Calculated properties

At the SG4 level, ZrNbCSn (P-3m1) shows a N(E) within ~0.2 eV of EF of 0.389 states/eV per atom.
At the LAK level, InCr2B2 (Cmmm) shows a calculated E_gap of 0.00 eV.
At the HSE06 hybrid DFT level, PtAlLa2Ge2 (Pc) shows a formation energy of -1.02 eV per atom.
According to EV93, SnNi6Ta (P4/mmm) ((110) plane strained biaxially by +1%) has a N(E) within ~0.2 eV of EF of 0.588 states/eV per atom.
As measured, unstrained Au (Fm-3m) has a volume of 16.88 Å³/atom (293 K, diffraction). According to PET-OMat-S (machine-learned potential), Au (Fm-3m) (-0.75% uniaxial strain along [111]) has a mean atomic volume of 17.9 Å3/atom.
At the HSE06 hybrid DFT level, TiSnSiGeO7 (P1) shows a formation energy of -2.27 eV per atom.
At the DFT-LDA level, PbB2SO2F2 (Cm) shows a highest Γ-point phonon frequency of the simulation cell of 1069 cm⁻¹.
According to r2SCAN meta-GGA, A15 V3Pb (Pm-3n) has a formation energy of 0.17 eV per atom.